Computed values

r2SCAN, Reuss's bound at 300 K gives dimagnesium silicide (Fm-3m) a bulk elastic modulus of 55 GPa. Experimentally, it has a bulk modulus of 55 GPa (Voigt average from measured stiffnesses).

r2SCAN gives γ′-Ni3Al (Pm-3m) a lattice parameter a of 3.526 angstrom. When it is measured, a = 3.57 Å (property table).

revPBE+D3 gives Rb2In2(Te4O10)(TeO3)2 (P-1) a lattice parameter a of 5.807 angstrom, a unit-cell edge length b of 7.642 angstrom, a length of lattice vector c of 11.178 angstrom, a unit cell angle ∠(b, c) of 79.68 degrees, a crystallographic angle β of 89.43 degrees and an interaxial angle gamma of 69.45 degrees.

DD-RSH-CAM with spin-orbit coupling predicts that potassium triniobate (Cmcm) (structure relaxed at the r²SCAN level) has a calculated VBM–CBM gap of 5.69 eV. Measurements on KNb3O8 (Cmcm) find an optical gap of 3.7 eV (at an unstated temperature, on a powder).